In the lab, unstrained GeO2 (P42/mnm) shows a volume of 9.26 Å³/atom (diffraction).
Q: What does DFT (PBE) give for α-cristobalite GeO2 (P41212) (-1.6% biaxial strain in the (001) plane)?
A: The average volume per atom is 15.3 Å^3/atom.

Q: What does DFT (r2SCAN) give for TiCo (Pm-3m) (-0.75% biaxial strain in the (001) plane)?
A: The frequency of the lowest Γ-point optical mode (negative values denote imaginary frequencies) is 247.4 1/cm.

When SiS2 (Ibam) is measured, the formation enthalpy is -250 kJ/mol (298 K, thermochemical tables).
Task: estimate the PBE+D3 result for silicon disulfide (Pa-3) (remark: doubtful: it includes the strain energy of another functional's geometry).
Answer: heat of formation -0.27 eV atom⁻¹

Q: What does DFT (LDA) give for TiReS3Se (P3m1) (-2% biaxial strain in the (0001) plane)?
A: The computed bandgap energy is 0.00 eV.

Task: estimate the DFT (PBE) result for ordered HfTa0.5Nb0.5C2 (C2/m) ((001) biaxial strain, ε = -0.5%).
Answer: longest Ta–neighbour distance in the first coordination sphere 2.251 Å and strain along the (001) plane normal 0.244 %

Q: What does GFN1-xTB (tight binding) give for GeSi5N8 (Pm) (-1.2% biaxial strain in the (100) plane)?
A: The average volume per atom is 11.4 Å^3/atom.

Q: What does MACE-MPA-0 (machine-learned potential) give for AlNbTe2 (P-3m1) (remark: without LO-TO splitting)?
A: The highest optical phonon frequency at Γ is 205 1/cm.

Q: What does DFT (r2SCAN) give for Ta4Ru (I4/mmm) (at p = 3 GPa)?
A: The mean density of states in a window of roughly ±0.2 eV centred on EF is 0.540 states/eV per atom.

Task: estimate the AM05 result for MoNbCSi (P3m1) (P3m1 configuration, 57% heteroatomic pairs).
Answer: average volume per atom 12.9 Å^3/atom

Task: estimate the DFT (r2SCAN) result for ordered Ga0.5Al0.5As0.5Sb0.5 (P3m1) (+1% [1-100] uniaxial strain).
Answer: ΔE vs. the undeformed cell 0.814 meV per atom and σ_uniaxial (tensile > 0) 0.973 GPa

Task: estimate the PBE+U result for FeInK2F6 (Fm-3m).
Answer: heat of formation -2.68 eV atom⁻¹

Task: estimate the DFT (LDA) result for δ-hafnium nitride.
Answer: mean density of states in a window of roughly ±0.2 eV centred on EF 0.313 states/eV per atom and mean Fermi velocity ⟨vF⟩ 10.70 10⁵ m/s

Task: estimate the vdW-DF2 result for tetragonal titanium hydride ((001) biaxial strain, ε = -1.6%).
Answer: frequency of the lowest Γ-point optical mode (negative values denote imaginary frequencies) 995.0 1/cm

In experiments on BP (F-43m), the shear modulus is 136 GPa and the Young's modulus is 324 GPa.
Q: What does DFT (PBE) give for wurtzite BP (P63mc)?
A: The G_Hill is 162.9 GPa, the Young's modulus E in the Hill approximation is 365.9 GPa, the elastic stiffness c11 is 402.0 GPa, the elastic stiffness c12 is 56.25 GPa and the elastic stiffness c13 is 22.30 GPa.

Task: estimate the r2SCAN+rVV10 result for HgPd3 (Pm-3m).
Answer: bulk modulus 167 GPa

In the lab, unstrained MnCl2 (R-3m) shows a bulk modulus of 17.8 GPa.
Task: estimate the rev-vdW-DF2 result for CdCl2-type manganese(II) chloride (R-3m) (using the CdCl2 cell parameters).
Answer: bulk modulus 12 GPa

Task: estimate the MEAM (force field) result for Ni3Fe2Mn (P4/mmm).
Answer: bulk modulus 173 GPa

Task: estimate the WC result for indium nitride (Fm-3m) (using the YN cell parameters).
Answer: G_Hill 65.03 GPa, Young's modulus E in the Hill approximation 156.6 GPa, elastic stiffness c11 134.0 GPa, elastic stiffness c12 65.50 GPa and elastic stiffness c44 99.73 GPa

Q: What does hybrid DFT (HSE06) give for GeCO4 (C2)?
A: The computed lowest direct band-gap energy E_dir is 4.524 eV.

In experiments on AlSb (cubic, F-43m), the density is 4.26 g/cm³ (298 K).
Task: estimate the DFT (PBE) result for wurtzite AlSb (P63mc).
Answer: lattice parameter a 4.390 Å, c 7.223 Å, ρ_calc 4.098 g/cm3 and mean nearest-neighbour distance 2.692 Å

Experiment gives Nb5Te4 (I4/m) a volume of 21.63 Å³/atom (diffraction).
Q: What does DFT (r2SCAN) give for Nb5Te4 (I4/m)?
A: The average volume per atom is 22.2 Å^3/atom.

Task: estimate the PET-OMat-S (machine-learned potential) result for TiHfCuP3 (Pmm2).
Answer: heat of formation -0.70 eV atom⁻¹

Q: What does DFT (LDA) give for KGaGeO4 (P63)?
A: The effective mass of electrons is 0.39 m0.

Task: estimate the revTPSS result for AlBSb2 (Pmma) (remark: doubtful: it includes the strain energy of another functional's geometry).
Answer: heat of formation 0.74 eV atom⁻¹

Task: estimate the PBE+D3 result for chalcopyrite magnesium silicon phosphide ((001) biaxial strain, ε = +3%).
Answer: harmonic average of the effective mass of holes over crystal directions 0.323 m0

Task: estimate the PET-OMAD-S (machine-learned potential) result for SnBe2LiGe (P4/nmm).
Answer: heat of formation 0.06 eV atom⁻¹

Q: What does DFT (LDA) give for zirconium silicate (I41md)?
A: The mean nearest-neighbour distance is 1.796 Å, the lattice parameter a is 6.344 Å, the c is 6.016 Å and the average distance from the Zr site to its 6 nearest neighbors is 2.062 Å.

Task: estimate the DFT (PBEsol) result for AgCdPO4 (Cmcm) ((001) biaxial strain, ε = -1%).
Answer: average volume per atom 12.3 Å^3/atom

Task: estimate the PBE+D3(BJ) result for ordered In0.5Ga0.5Se (R3m) (remark: without LO-TO splitting).
Answer: highest optical phonon frequency at Γ 268 1/cm

Task: estimate the MACE-MPA-0 (machine-learned potential) result for Ni8PtFe2Mn (Pmmm).
Answer: bulk modulus 203 GPa

Q: What does revPBE give for MnTiCa2O6 (P4/mmm) (at p = 4 GPa) (remark: not the ground state; doubtful)?
A: The mean density of states in a window of roughly ±0.2 eV centred on EF is 0.051 states/eV per atom and the spin polarization near EF is 97.68 %.

Q: What does TPSS give for Pd3Pt2Ge2Si3 (P3m1)?
A: The mean density of states in a window of roughly ±0.2 eV centred on EF is 0.376 states/eV per atom.